Cs2Ni(PO4)(OH) (space group P21/m) was studied in DFT-r2SCAN, where its heat of formation equals -1.9 eV/atom.
Within DFT-HSE06, CsBe4P3 (space group P4/mmm) is found to have a computed bandgap energy of 1.4 eV.
Rb2Zr(BO3)2 (space group R-3m) was studied in r²SCAN+rVV10, where its D_calc equals 4.22 g/cm^3 and its cohesive energy (E_coh) equals 6.26 eV/atom.
NaMnVO4 (space group R-3) was studied in r²SCAN+U, where its D_calc equals 3.17 g/cm^3.
Within DFT-HSE06, Li2CaSc2O5 (space group Cm) is found to have a magnetic moment per atom of 0.0 μB/atom.
Within r²SCAN+rVV10, CsCo2S2 (space group I4/mmm) is found to have a D_calc of 5.14 g/cm^3, an energy above the convex hull of competing phases of 31 meV per atom, a cohesive energy (E_coh) of 4.13 eV/atom and a Fermi-level density of states of 0.43 per eV per atom.
CeCdV2O8 (space group I-4m2) was studied in DFT-r2SCAN, where its heat of formation equals -2.7 eV/atom.
Within DFT-HSE06, NaH2Cl (space group P6_3/mmc) is found to have a computed bandgap energy of 6.5 eV.
Ag2CuO2 (space group Immm) was studied in DFT-r2SCAN, where its D_calc equals 8.02 g/cm^3, its energy above the convex hull of competing phases equals 53 meV per atom, its cohesive energy (E_coh) equals 3.42 eV/atom and its Fermi-level density of states equals 0.14 per eV per atom.
KZnSb (space group P63/mmc) was studied in r²SCAN+rVV10, where its D_calc equals 4.12 g/cm^3, its energy above the convex hull of competing phases equals -99 meV per atom and its cohesive energy (E_coh) equals 2.30 eV/atom.
Within DFT-r2SCAN, Na3BO3 (space group Cmc21) is found to have a D_calc of 2.56 g/cm^3, an energy above the convex hull of competing phases of -71 meV per atom and a cohesive energy (E_coh) of 4.70 eV/atom.
Within r²SCAN+U, CrWO3F3 (space group R3) is found to have a heat of formation of -2.6 eV/atom.
Within r²SCAN+rVV10, Ba2CdPb (space group Fm-3m) is found to have a heat of formation of -0.6 eV/atom.
Within DFT-r2SCAN, SrGeP2 (space group I-4m2) is found to have a heat of formation of -0.5 eV/atom.
Within DFT-HSE06, K2Pb2O3 (space group I2_13) is found to have a magnetic moment per atom of 0.0 μB/atom.
AlMoO4 (space group P-42_1m) was studied in r²SCAN+U, where its D_calc equals 5.14 g/cm^3.
Within DFT-r2SCAN, L21 Ni2MnGa is found to have a magnetic moment per atom of 1.2 μB/atom. In the lab, it shows a saturation moment per atom of 1.04 μB (L21, spontaneous magnetisation at 4.2 or 5 K).
Within DFT-r2SCAN, Mg2Ni20B7 (space group Fm-3m) is found to have a magnetic moment per atom of 0.0 μB/atom.
KScP2S7 (space group C2) was studied in HSEsol, where its heat of formation equals -1.0 eV/atom.
Within r²SCAN+rVV10, Hg2As3Br (space group C2/c) is found to have a heat of formation of -0.2 eV/atom.
Within r²SCAN+rVV10, Nb2SeI6 (space group P-1) is found to have a magnetic moment per atom of 0.0 μB/atom.
Within DFT-r2SCAN, CrThS3 (space group Pnma) is found to have a computed bandgap energy of 0.6 eV.
Within DFT-r2SCAN, ScAlB2 (space group R3m) is found to have a magnetic moment per atom of 0.0 μB/atom.
Within r²SCAN+rVV10, MnFeTe2 (space group Pna2_1) is found to have an atomic volume of 29 Å^3/atom.
KMo3Te3F (space group P6_3/m) was studied in r²SCAN+rVV10, where its atomic volume equals 25 Å^3/atom.
La2Pd3Cd14 (space group R-3m) was studied in DFT-r2SCAN, where its atomic volume equals 21 Å^3/atom.
Within PBEsol+DMFT at 600 K, paramagnetic, MnVSe2 (space group P-3m1) (double counting: following, kelvin: 600) is found to have an Eg (DMFT, paramagnetic) of 1.4 eV, a largest long-lived local moment along one axis in paramagnetic DMFT of 4.8 μB and a largest DMFT instantaneous local moment m_inst along the spin quantisation axis of 4.78 μB.
K2Mo4O11 (space group Cc) was studied in r²SCAN+U, where its largest local moment equals 1.46 μB and its volume magnetization μ0M equals 0.22 T.
Within DFT-r2SCAN, La2OSe2 (space group P-3m1) is found to have a heat of formation of -2.3 eV/atom.
Within DFT-r2SCAN, tetragonal NbRu is found to have an atomic volume of 16 Å^3/atom. Measurements on NbRu (P4/mmm) find a volume of 15.88 Å³/atom (diffraction).
BaAg2GeS4 (space group I-42m) was studied in PBEsol, Reuss's bound at 300 K, where its bulk modulus in the Reuss approximation at 300 K calculated with the PBEsol functional equals 47 GPa.
Ni4MnO5 (space group R-3m) (transition: Néel) was studied in r²SCAN+U fit to orders, where its spin-wave bandwidth (total-energy mapping method) equals 120 meV.